Computed values

Co4CO in Fdd2
functional: GGA-PBEsol
calculated band gap: 0.00 eV

Sc3CuZn2CdSi2 in Amm2
functional: GGA-PBEsol
calculated band gap: 0.00 eV

P2Pt10SnTi in I4/mmm
functional: optPBE-vdW
calculated band gap: 0.00 eV

CdI2-type HfTe2, +1.2% shear strain between [11-20] and [0001]
functional: SCAN+rVV10
calculated band gap: 0.00 eV

LiAgCrO4 in I-4, +2.4% uniaxial strain along [001]
functional: HSE
calculated band gap: 3.26 eV

AuPt3Y2 in P4mm
functional: HSE
calculated band gap: 0.00 eV

Au6Ba2PbTl5 in Pm
functional: HSE
calculated band gap: 0.00 eV

NiReSn in P4/nmm
functional: r²SCAN
calculated band gap: 0.00 eV

Au5Mo in P-62m
functional: MS-B86bl
calculated band gap: 0.00 eV

monoclinic Cu2S3Si in Cc, +5.4% shear strain between [100] and [010]
functional: HSE
calculated band gap: 2.49 eV
experiment: unstrained Cu2S3Si (Cc): band gap 2.56 eV (powder)

Cd4PbSe2Te3 in I-4m2
functional: HSE
calculated band gap: 1.38 eV

SbSeSn2Te2 in Pm
functional: HSE
calculated band gap: 0.00 eV